DFT results

GGA-PBEsol predicts that InNaGeS₄ (space group I4̄) has a calculated smallest direct gap of 2.526 eV.

r²SCAN gives K2NiF4-type distrontium ruthenate (P = 10 GPa) a volume of 12.8 Å³/atom. Measurements on Sr2RuO4 (I4/mmm) at ambient pressure find a volume of 13.55 Å³/atom (100 K, diffraction).

r²SCAN predicts that Sc₃Sb₂Te (space group P6₃/mmc) has a calculated band gap of 0.00 eV.

r²SCAN gives TaNbInC (tantalum niobium indium carbide) (space group P3̄m1) an elastic constant C33 of 295.9 GPa, an elastic constant C44 of 115.8 GPa, a Poisson's ratio (Hill average) of 0.248, a longitudinal speed of sound in a polycrystal of 5.472 km/s, a transverse speed of sound in a polycrystal of 3.167 km/s and an elastic Debye temperature of 418.2 K.

r²SCAN gives pentavanadium octasulfide (space group C2/m) (biaxial ε∥ = +1.5%, (100) plane) a volume of 17.9 Å³/atom.

r2SCAN-L gives MgCr₅S₈ (magnesium chromium sulfide) (space group F4̄3m) a magnetic moment of 1.14 μB/atom.

r²SCAN gives ordered Ba₀.₅Sr₀.₅AsO₃ (space group Cm) an onset of strong absorption (10 per μm) of 2.477 eV, a reflectance at 589 nm of 18.04 %, a refractive index at 589 nm of 2.476, an extinction coefficient at 589 nm of 0.009, a refractive index at 193 nm of 2.138 and an extinction coefficient at 193 nm of 0.410.

GGA-PBEsol gives La2Mn3ZnSi4 (space group P-4m2) (no spin) a volume of 16.5 Å³/atom.